Simulation summary

formula  symmetry  system  functional  remark  result  experimental value
Al2Se3  R3  +0.75% biaxial strain in the (0001) plane  GLLB-SC  -  electron effective mass 0.22 m₀  -
NiAs-type CrSe  P63/mmc  +1.8% shear strain between [1-100] and [0001]  DFT (PBEsol)  not the ground state  density of electronic states g(E) within roughly 0.2 eV on either side of the Fermi level 0.488 states/eV per atom; spin polarization near E_F 42.76 %; maximum site-projected spin moment 3.904 Bohr magnetons  unstrained CrSe (P63/mmc): ordered moment 2.9 μB (powder, for Cr, in the basal plane, neutron diffraction)